Calculated properties

| Compound | Symmetry | System | Functional | Remark | Result | experimental value |
|---|---|---|---|---|---|---|
| Ba2Zn3 | Immm | - | GGA-PBEsol | - | formation energy -0.18 eV atom⁻¹ | - |
| Zn3Sc2Os | P4/mmm | - | r²SCAN | - | formation energy -0.34 eV atom⁻¹ | - |
| Fe3Ge | Fm-3m | - | PBEsol+SOC | - | net magnetic moment μ 1.41 Bohr magnetons per atom | saturation moment per atom = 1.323 μB (saturation magnetisation) |
| Sr3Zn3Bi2AsH3 | R3 | - | HSE | - | highest phonon frequency at q = 0 for the cell used in the calculation 1246 1/cm; SrZnBiH–SrZnAsH mixing energy (P3m1 endmembers as reference) 6.067 meV atom⁻¹ | - |
| Ta3WO6 | R3 | - | r2SCAN+D3(BJ)-ATM | - | formation energy -2.10 eV atom⁻¹ | - |
| Ga5SbAs4 | I-4 | - | HISS | - | calculated smallest direct gap 1.663 eV; harmonic average of the effective mass of holes over crystal directions 0.146 m0; G_H 49.73 GPa; Hill Young's modulus E_H 122.1 GPa; elastic stiffness c11 131.6 GPa; elastic stiffness c12 41.34 GPa | - |
| Mn2FeIn | P4/mmm | - | r²SCAN | doubtful: it relaxed to a cell whose proportions differ from the given one's by over 8% | volume 15.8 Å³/atom | - |
| Zn7P | Fm-3m | - | rev-vdW-DF2 | - | density of states N(E) averaged over approximately E_F ± 0.2 eV 0.300 states/eV per atom | - |
| W5TiAl2 | P-4m2 | - | PET-OMAD-S (machine-learned potential) | without LO-TO splitting | maximum zone-center phonon frequency (no LO-TO splitting) 344 1/cm | - |
| Sr2LiO2Br | R-3m | - | r²SCAN | - | volume 22.0 Å³/atom | - |
| Li2AgAs | P63/mmc | - | r2SCAN+SOC | - | volume 17.0 Å³/atom | - |
| CrGeF6 | P-1 | in the CuGeF6 lattice | HSE | - | net magnetic moment μ 0.50 Bohr magnetons per atom | - |